When Na3SbSeS3 (R3m) is calculated with PBE, the ε_∞ (isotropic average) is 4.978 and the directionally averaged long-wavelength refractive index is 2.231.
When CsRbPtCl6 (F-43m) is calculated with PBEsol, the ε_∞ (isotropic average) is 3.022, the directionally averaged long-wavelength refractive index is 1.738 and the optical birefringence (extraordinary minus ordinary) is 0.000.
When Rb3NaH4 (Pm-3m) is calculated with PBE, the ε_∞ (isotropic average) is 2.967, the directionally averaged long-wavelength refractive index is 1.723 and the optical birefringence (extraordinary minus ordinary) is 0.000.
We ran PBEsol on ordered Sn0.5Ge0.5O2 (I4_1md, no. 109) (remark: doubtful) and found that its ε_∞ (isotropic average) is 4.630 and its directionally averaged long-wavelength refractive index is 2.152.
We ran PBEsol on ordered Li2Se0.5S0.5 (P4/mmm, no. 123) and found that its ε_∞ (isotropic average) is 4.202, its directionally averaged long-wavelength refractive index is 2.050 and its optical birefringence (extraordinary minus ordinary) is 0.001.
When β-Na3SbS4 is calculated with r2SCAN, the ε_∞ (isotropic average) is 4.367, the directionally averaged long-wavelength refractive index is 2.090 and the optical birefringence (extraordinary minus ordinary) is 0.000.
When ordered ZnSi0.75Ge0.25N2 (P1, no. 1) is calculated with PBE, the ε_∞ (isotropic average) is 5.177 and the directionally averaged long-wavelength refractive index is 2.275.
We ran PBEsol on Sr3CaZn2N4 (Amm2) (remark: doubtful) and found that its ε_∞ (isotropic average) is 6.493 and its directionally averaged long-wavelength refractive index is 2.548.
We ran PBEsol on ellisite (Tl3AsS3) (remark: doubtful) and found that its ε_∞ (isotropic average) is 11.37 and its directionally averaged long-wavelength refractive index is 3.372.
When MgBr2 (C2/m, no. 12) is calculated with PBE+D3(BJ), the ε_∞ (isotropic average) is 3.433 and the directionally averaged long-wavelength refractive index is 1.853.
We ran PBE on natrite (Na2CO3) and found that its ε_∞ (isotropic average) is 2.325 and its directionally averaged long-wavelength refractive index is 1.525. In the lab, it shows a refractive index of 1.535 (powder).
When ordered Na0.5Li0.5NbO3 (R3, no. 146) is calculated with PBE, the ε_∞ (isotropic average) is 5.285, the directionally averaged long-wavelength refractive index is 2.299 and the optical birefringence (extraordinary minus ordinary) is -0.059.
When ferroelectric LiTaO3 (R3c) is calculated with PBEsol, the ε_∞ (isotropic average) is 5.100, the directionally averaged long-wavelength refractive index is 2.258 and the optical birefringence (extraordinary minus ordinary) is 0.024. In experiments on it, the electronic permittivity is 4.527 (single crystal, along c, 300 K, polarized infrared reflectivity), the refractive index is 2.176 (single crystal, n0) and the size of the birefringence is 0.002 (stoichiometric composition).
When ScAlO3 (R3c, no. 161) is calculated with PBEsol, the ε_∞ (isotropic average) is 4.242, the directionally averaged long-wavelength refractive index is 2.060 and the optical birefringence (extraordinary minus ordinary) is -0.063.
We ran PBEsol on Sn2HfGeN4 (Cm) and found that its ε_∞ (isotropic average) is 9.842 and its directionally averaged long-wavelength refractive index is 3.137.
We ran PBE on KTaO3 (R3m, no. 160) and found that its ε_∞ (isotropic average) is 5.394, its directionally averaged long-wavelength refractive index is 2.322 and its optical birefringence (extraordinary minus ordinary) is -0.011. Experimentally, KTaO3 (Pm-3m) has an electronic permittivity of 4.592 and a refractive index of 2.152 (single crystal, refractive index at 1539 nm).
When zinc-blende ZnS (F-43m) is calculated with PBE, the ε_∞ (isotropic average) is 5.943, the directionally averaged long-wavelength refractive index is 2.438 and the optical birefringence (extraordinary minus ordinary) is 0.000. Experiment gives ZnS (F-43m) an electronic permittivity of 5.13 and a refractive index of 2.37 (zincblende, average index). Experiment gives ZnS (wurtzite, P63mc) a size of the birefringence of 0.02.
When ordered In0.5Al0.5P0.75As0.25 (Cm, no. 8) is calculated with PBE (remark: doubtful), the ε_∞ (isotropic average) is 10.05 and the directionally averaged long-wavelength refractive index is 3.171.
When rhombohedral NaNbO3 (R3c, no. 161) is calculated with r2SCAN, the ε_∞ (isotropic average) is 4.773, the directionally averaged long-wavelength refractive index is 2.185 and the optical birefringence (extraordinary minus ordinary) is -0.080.
When minrecordite (CaZnC2O6) is calculated with PBEsol, the ε_∞ (isotropic average) is 3.111, the directionally averaged long-wavelength refractive index is 1.764 and the optical birefringence (extraordinary minus ordinary) is -0.226. Experiment gives it a refractive index of 1.75 (minrecordite, at 589 nm, in the basal plane).
We ran PBEsol on Hf3ZrO8 (P-42m) and found that its ε_∞ (isotropic average) is 5.251, its directionally averaged long-wavelength refractive index is 2.292 and its optical birefringence (extraordinary minus ordinary) is -0.110.
When ordered LiBr0.5Cl0.5 (P4/mmm, no. 123) is calculated with RPBE+D3, the ε_∞ (isotropic average) is 3.125, the directionally averaged long-wavelength refractive index is 1.768 and the optical birefringence (extraordinary minus ordinary) is -0.006.
When ordered MgTe0.75Se0.25 (P-43m, no. 215) is calculated with PBE, the ε_∞ (isotropic average) is 5.340, the directionally averaged long-wavelength refractive index is 2.311 and the optical birefringence (extraordinary minus ordinary) is 0.000.
We ran PBEsol on Ba3ZrTi2O9 (P-3m1, no. 164) and found that its ε_∞ (isotropic average) is 6.007, its directionally averaged long-wavelength refractive index is 2.451 and its optical birefringence (extraordinary minus ordinary) is -0.004.